{"formula": "LuRbTe2", "sg": "No. 194", "xc": "BEEF-vdW", "remark": "without LO-TO splitting", "highest phonon wavenumber at q = 0 (without LO–TO splitting) [cm-1]": 144}
{"formula": "AlAuLa", "sg": "No. 187", "xc": "optB88-vdW", "mean atomic volume [Å³/atom]": 24.5}
{"formula": "InCo2Nb2", "sg": "No. 127", "case": "[100] axis strained uniaxially by +3%", "xc": "r2SCAN", "electronic density of states near the Fermi level (within about 0.2 eV) [states/eV per atom]": 0.750, "strain-induced change in total energy [meV/atom]": 6.717, "uniaxial tensile stress (negative in compression) [GPa]": 4.480}
{"formula": "W2ZrO8", "sg": "No. 164", "xc": "LDA", "remark": "doubtful: it includes the strain energy of another functional's geometry", "ΔH_f [eV/atom]": -2.78}
{"formula": "zinc-blende GaN", "sg": "No. 216", "case": "[110] axis strained uniaxially by +0.8%", "xc": "HSE06", "CBM effective mass [m_0]": 0.19, "expt.": "unstrained GaN (zincblende, F-43m): electron mass = 0.15 m_e (band edge)"}
{"formula": "MnTiTe4", "sg": "No. 12", "case": "under biaxial strain of -1.6% in the (100) plane", "xc": "r²SCAN+rVV10", "electronic density of states near the Fermi level (within about 0.2 eV) [states/eV per atom]": 0.410, "degree of spin polarisation around E_F [%]": 56.86, "maximum site-projected spin moment [μ_B]": 3.666, "strain-induced change in total energy [meV/atom]": 2.719, "average in-plane stress (σ_xx + σ_yy)/2 (tensile > 0) [GPa]": -0.970}
{"formula": "LuBa2O3F", "sg": "No. 129", "xc": "r2SCAN", "computed VBM–CBM gap [eV]": 3.52}
{"formula": "Ga8C4S2TeSe", "sg": "No. 44", "xc": "PBEsol", "mean atomic volume [Å³/atom]": 14.2}
{"formula": "MgSc2Ru", "sg": "P4/mmm", "xc": "vdW-DF3-opt2", "Debye temperature from elastic constants [K]": 351.4}
{"formula": "1T-MoS2", "sg": "No. 164", "case": "external pressure of 2 GPa", "xc": "PBEsol+DMFT", "largest long-lived d-shell local moment in the paramagnetic state [μ_B]": 0.105, "largest instantaneous d-shell magnetic moment [μ_B]": 1.766, "QP mass enhancement": 1.090}
{"formula": "Ti6In2O", "sg": "Fm-3m", "xc": "SevenNet-0 (machine-learned potential)", "VRH shear modulus G [GPa]": 28.88, "VRH Young's modulus [GPa]": 81.34, "second-order elastic constant C11 [GPa]": 169.6, "second-order elastic constant C12 [GPa]": 136.3, "second-order elastic constant C44 [GPa]": 41.78, "Poisson's ratio (Hill)": 0.408}
{"formula": "Ni6AlTe2", "sg": "I4mm", "case": "-1.5% uniaxial strain along [001]", "xc": "PET-OMat-S (machine-learned potential)", "strain-induced change in total energy [meV/atom]": 0.823, "uniaxial tensile stress (negative in compression) [GPa]": -1.147}
{"formula": "Ni4PdCoPt2Si4", "sg": "No. 38", "case": "under biaxial strain of -1% in the (001) plane", "xc": "r2SCAN", "lattice parameter a [Å]": 3.452, "b [Å]": 6.920, "c-axis lattice parameter [Å]": 12.13, "crystallographic density D_x [g/cc]": 10.35, "⟨d_NN⟩ [Å]": 2.295, "smallest first-neighbour distance of platinum [Å]": 2.345}
{"formula": "TeSe3O8", "sg": "No. 6", "case": "ε = +2% along [010], all other strain components zero", "xc": "r²SCAN+D3(BJ)", "median energy of optical excitations [eV]": 7.032, "strain-induced change in total energy [meV/atom]": 1.985, "uniaxial tensile stress (negative in compression) [GPa]": 2.593}
{"formula": "SnCo2Ni5", "sg": "No. 139", "case": "external pressure of 10 GPa", "xc": "PBEsol", "lattice parameter a [Å]": 3.527, "c-axis lattice parameter [Å]": 14.08, "crystallographic density D_x [g/cc]": 10.05, "⟨d_NN⟩ [Å]": 2.418, "smallest first-neighbour distance of tin [Å]": 2.494, "first-shell Sn bond distance (max.) [Å]": 2.583}
{"formula": "MnC18N5H16O4", "sg": "No. 2", "case": "[001] axis strained uniaxially by +4.5%", "xc": "r2SCAN", "remark": "doubtful", "m_h* (harmonic average over directions) [m_0]": 1.472}
{"formula": "CS2", "sg": "No. 64", "xc": "HSE06", "computed direct gap E_g,dir [eV]": 3.844}
{"formula": "Sm3LaN4", "sg": "No. 221", "case": "[110] axis strained uniaxially by -3.6%", "xc": "HISS", "total magnetic moment per atom [μB per atom]": 1.88}
{"formula": "GaB3N2P2", "case": "isolated sheet, in-plane uniaxial ε = +2%, ⊥ shortest lattice translation", "xc": "PBEsol", "remark": "doubtful", "conduction band minimum below the vacuum level [eV]": 3.65}
{"formula": "Al3Cu7", "sg": "Cm", "xc": "PBEsol", "electronic density of states near the Fermi level (within about 0.2 eV) [states/eV per atom]": 0.229}
{"formula": "SrMnAs2", "sg": "I4/mmm", "case": "at 1.5 GPa", "xc": "GAM", "maximum site-projected spin moment [μ_B]": 3.594}
{"formula": "MoNi7", "sg": "Fm-3m", "xc": "MACE-MPA-0 (machine-learned potential)", "softest optical mode frequency at q = 0 (negative if unstable) [cm-1]": 94.15}
{"formula": "Na4LiI5", "sg": "R-3m", "xc": "r2SCAN", "computed direct gap E_g,dir [eV]": 4.558}
{"formula": "BaAg2As2", "sg": "I4/mmm", "case": "at 4 GPa", "xc": "HSE06", "computed VBM–CBM gap [eV]": 0.00}
{"formula": "C8H4N2S2", "sg": "P21/c", "case": "at 6 GPa", "xc": "r²SCAN+D3(BJ)", "mean atomic volume [Å³/atom]": 9.3, "expt.": "C8H4N2S2 (P21/c) at ambient pressure: volume = 11.69 Å³/atom (153 K, diffraction)"}
{"formula": "Pd2La3", "sg": "No. 139", "xc": "LDA", "remark": "doubtful: it includes the strain energy of another functional's geometry", "ΔH_f [eV/atom]": -0.54}
{"formula": "Sn2CaTe3", "sg": "No. 71", "xc": "WC", "remark": "doubtful", "m_h* (harmonic average over directions) [m_0]": 0.108}
{"formula": "MAX-phase GaNb2C", "case": "[0001] axis strained uniaxially by -0.5%", "xc": "r2SCAN", "mean atomic volume [Å³/atom]": 14.4}
{"formula": "Ga2AlAg3S6", "sg": "No. 159", "case": "[11-20] axis strained uniaxially by +1.6%", "xc": "PBEsol", "strain-induced change in total energy [meV/atom]": 1.062, "uniaxial tensile stress (negative in compression) [GPa]": 1.178}
{"formula": "C5H9Cl4Hg2NO2", "sg": "No. 1", "xc": "GAM", "remark": "doubtful: it includes the strain energy of another functional's geometry", "ΔH_f [eV/atom]": -0.47}
{"formula": "Zn3Au4Ti", "sg": "No. 123", "xc": "LDA", "computed VBM–CBM gap [eV]": 0.00}
{"formula": "C2H2N6O4", "sg": "No. 14", "case": "external pressure of 4.5 GPa", "xc": "r²SCAN+D3(BJ)", "first-shell C bond distance (max.) [Å]": 1.430, "volumetric change [%]": -15.11}